Task: estimate the DFT-HSE06 result for tetragonal B4 O8 Ti1 (I41/a, tetragonal).
Answer: calculated bandgap energy 5.9 eV

Q: What does HSEsol give for rhombohedral Br12 Sr7 (R-3, rhombohedral)?
A: The calculated bandgap energy is 1.6 eV.

Q: What does DFT-HSE06 give for monoclinic GaAlO3 (C2/m, monoclinic)?
A: The calculated bandgap energy is 5.1 eV.
As measured, GaAlO3 (alloy, R-3c) has a band gap of 6.45 eV (film, XPS energy-loss onset).

Task: estimate the DFT-HSE06 result for orthorhombic Ba1 F4 Ni1 (Cmc21, orthorhombic).
Answer: calculated bandgap energy 6.2 eV

Q: What does DFT-HSE06 give for ScVPd2Sn2 (I-42d)?
A: The calculated bandgap energy is 0.9 eV.

Q: What does DFT-r2SCAN give for orthorhombic Li2 Mn1 O2 (I212121, orthorhombic)?
A: The calculated bandgap energy is 2.3 eV.

Task: estimate the DFT-HSE06 result for orthorhombic B1 Bi1 O3 (Pna21, orthorhombic).
Answer: calculated bandgap energy 4.5 eV

Task: estimate the DFT-PBE result for orthorhombic Cl3 Ni1 (Fdd2, orthorhombic).
Answer: calculated bandgap energy 0.3 eV